DFT results

When ordered Sn0.1Ge0.3Si0.6 (#44) (+3% (100) biaxial strain) is calculated with GFN1-xTB (tight binding) (remark: without LO-TO splitting), the ω_max(Γ) is 404 1/cm.

We ran HISS+SOC on the barium tungsten oxide BaW2O6 (#12) and found that its bulk elastic modulus is 112 GPa.

When the Zr-Cu-Zn compound Zr2CuZn6 (#191) is calculated with PET-OMAD-S (machine-learned potential), the cell volume per atom is 15.4 Å^3/atom.

When the niobium arsenide NbAs (#109) (+1% (110) biaxial strain) is calculated with DFT (r2SCAN), the calculated electronic band gap is 0.00 eV. Measurements on unstrained NbAs (I41md) find a band gap of 0 eV (a metal, no gap).